formula & symmetry & case & method & remark & result & experiment \\
\hline
Sr$_{4}$As$_{2}$O & I4/mmm & +3% uniaxial strain along [110], other dimensions held & revPBE & - & calculated smallest direct gap 1.253 eV & - \\
LiInO2 & P4/mmm & at 5 GPa & rev-vdW-DF2 & - & cell volume per atom 10 A^3/atom & - \\
4H-SiC & - & started as P63mc (form 1) & DFT (LDA) & - & cell volume per atom 10 A^3/atom & SiC (51-layer polytype, R3m): volume 10.34 Å³/atom (diffraction) \\
ordered GaSe$_{0.75}$S$_{0.25}$ & P3m1 & - & PBEsol+D3(BJ) & - & electron effective mass 0.13 m_e & - \\
Bi2InSbTe6 & R3m & -1.2% biaxial strain in the (0001) plane & PBE+D3(BJ) & - & out-of-plane strain ε$_{⊥}$ for the (0001) orientation 1.370 % & - \\
TiZrCaSrO$_{6}$ & I$\bar{4}$ & +2% uniaxial strain along [100], other dimensions held & DFT (LDA) & - & E$_{strained}$ − E$_{unstrained}$ 4.104 meV per atom; uniaxial tensile stress (negative in compression) 5.344 GPa & - \\
FeSi & P2$_{1}$3 & on the lattice of RuSi & MACE-MPA-0 (machine-learned potential) & - & modulus of rigidity (Hill average) 68.05 GPa; aggregate Young's modulus Y (VRH) 129.0 GPa; elastic modulus C$_{11}$ 115.9 GPa; elastic modulus C$_{12}$ 0.42 GPa; elastic modulus C$_{44}$ 75.93 GPa; VRH Poisson's ratio -0.052 & unstrained FeSi (P213): shear modulus 116.5 GPa (ultrasonic interferometry with synchrotron X-rays), Young's modulus 310 GPa, C11 316.7 GPa (single crystal, 300 K), C12 105.8 GPa (single crystal, 6.5 K, ultrasonic pulse-echo), C44 125.2 GPa (single crystal, 300 K) \\
AuCu5Sn6 & P-3m1 & - & AM05 & - & cell volume per atom 19 A^3/atom & - \\
ReW$_{2}$TaS$_{8}$ & P2/m & - & optB88-vdW & - & cell volume per atom 19 A^3/atom & - \\
FeMnNi & P3m1 & - & PET-OMat-S (machine-learned potential) & - & lowest Γ-point phonon frequency excluding acoustic modes (imaginary reported as negative) 122.8 1/cm & - \\
RuAgO3 & Fd-3m & +1% uniaxial strain along [111] & DFT (LDA) & - & lattice constant a 9.901 Å; density 7.033 g/cc; ⟨d$_{NN}$⟩ 2.012 Å; d$_{min}$(Ru–first shell) 1.899 Å; largest Ru–ligand distance in the first coordination shell 1.911 Å; ⟨ε$_{⊥}$⟩ -0.284 % & - \\
Pt$_{3}$ZrSe$_{5}$Te$_{3}$ & P3m1 & - & rev-vdW-DF2 & doubtful: the average over energy may be far from the value at the Fermi level itself, and can even change the other way & N(E) within ~0.4 eV of E$_{F}$ 0.335 states/eV per atom & - \\
VTaN$_{2}$ & P$\bar{6}$ & - & DFT (r2SCAN) & - & N(E) within ~0.4 eV of E$_{F}$ 0.213 states/eV per atom & - \\
CdCaAsI & Pmm2 & - & MACE-MPA-0 (machine-learned potential) & - & cell volume per atom 38 A^3/atom & - \\
TlGaInSb$_{3}$ & Imm2 & - & PET-MAD-S 1.6 (machine-learned potential) & - & modulus of rigidity (Hill average) 20.82 GPa; aggregate Young's modulus Y (VRH) 53.83 GPa; VRH Poisson's ratio 0.293; longitudinal wave velocity of the polycrystalline aggregate 3.387 km/s; shear sound speed (polycrystalline) 1.833 km/s; Debye temperature Θ$_{D}$ from the average sound velocity 188.6 K & - \\
ordered Sn$_{0.4}$Ge$_{0.6}$Te & C2/m & +0.5% biaxial strain in the (001) plane & MACE-MPA-0 (machine-learned potential) & - & E$_{strained}$ − E$_{unstrained}$ 0.352 meV per atom; mean in-plane normal stress in the tension-positive convention 0.386 GPa & - \\
Zr$_{2}$HfCo$_{6}$Si$_{6}$ & C2/m & +1.5% uniaxial strain along [100], other dimensions held & DFT (PBE) & - & ⟨d$_{NN}$⟩ 2.375 Å; d$_{min}$(Si–first shell) 2.242 Å; largest Si–ligand distance in the first coordination shell 2.383 Å & - \\
GeScSbS$_{4}$ & R3m & - & hybrid DFT (HSE06) & - & calculated energy band gap 0.7 eV & - \\
ordered W$_{0.75}$Mo$_{0.25}$Si$_{2}$ & C2/m & - & DFT (PBEsol) & - & cell volume per atom 13 A^3/atom & - \\
Pt$_{3}$Co$_{3}$Mg$_{2}$C$_{2}$ & P$\bar{4}$m2 & - & WC & - & net magnetic moment μ 0.4 Bohr magnetons per atom & - \\
NiFe$_{3}$ & Pm$\bar{3}$m & on the lattice of Fe3Pt & DFT (PBEsol) & doubtful & net magnetic moment μ 2.1 Bohr magnetons per atom & - \\
B2 CoAl & Pm-3m & - & CHGNet 0.3.0 (machine-learned potential) & - & cell volume per atom 12 A^3/atom & - \\
Ni$_{3}$RuGe$_{2}$Si$_{2}$ & Pm & - & DFT (PBEsol) & - & N(E) within ~0.2 eV of E$_{F}$ 0.256 states/eV per atom & - \\
TiW$_{2}$ZrSi$_{4}$ & Pmm2 & at 16 GPa & DFT (r2SCAN) & - & largest Si–ligand distance in the first coordination shell 3.100 Å; relative volume variation -8.061 % & - \\
Sc$_{2}$GaN$_{3}$ & P3m1 & - & DFT (PBE) & without LO-TO splitting & highest-frequency Γ mode without LO–TO splitting 651 1/cm & - \\
P$_{2}$Se$_{3}$ & - & free-standing 2D crystal, +2% uniaxial strain in its plane, at right angles to a shortest lattice vector, other dimensions held & HSEsol & - & calculated smallest direct gap 2.919 eV & - \\
Mo$_{2}$W$_{2}$STe$_{7}$ & - & free-standing 2D crystal & rev-vdW-DF2 & doubtful & work function φ 4.6 eV & - \\
Co$_{3}$Pd & Fm$\bar{3}$m & - & DFT (PBE) & - & N(E) within ~0.2 eV of E$_{F}$ 1.030 states/eV per atom; avg. Fermi velocity v$_{F}$ 2.911 10⁵ m/s; spin polarisation near the Fermi level -73.50 %; largest atomic spin magnetic moment 1.909 Bohr magnetons & - \\
A-La$_{2}$O$_{3}$ & - & +1.5% biaxial strain in the (0001) plane & DFT (PBEsol) & - & lattice constant a 3.963 Å; lattice parameter c 5.918 Å; density 6.721 g/cc; ⟨d$_{NN}$⟩ 2.440 Å; d$_{min}$(La–first shell) 2.374 Å; largest La–ligand distance in the first coordination shell 2.707 Å & unstrained La2O3 (A-type, P-3m1): a = 3.939, c = 6.128 Å; unstrained La2O3 (hexagonal La2O3 type, P-3m1): density 6.57 g/cm³ (X-ray density from lattice constants, X-ray diffraction) \\
MnPSe$_{3}$ & R$\bar{3}$ & at 8 GPa & DFT (LDA) & - & largest atomic spin magnetic moment 3.713 Bohr magnetons & MnPSe3 (R-3): ordered moment 4.67 μB (for Mn, give or take 0.15, at 15 K, by neutron total scattering, on a powder) \\
S & Pnnm & - & r2SCAN+D3(BJ) & - & cell volume per atom 26 A^3/atom & volume 26.05 Å³/atom (diffraction) \\
Sc$_{2}$FeLaO$_{6}$ & I$\bar{4}$2m & - & DFT (PBEsol) & not the ground state & lattice constant a 5.510 Å; lattice parameter c 7.898 Å; density 5.273 g/cc; ⟨d$_{NN}$⟩ 2.086 Å & - \\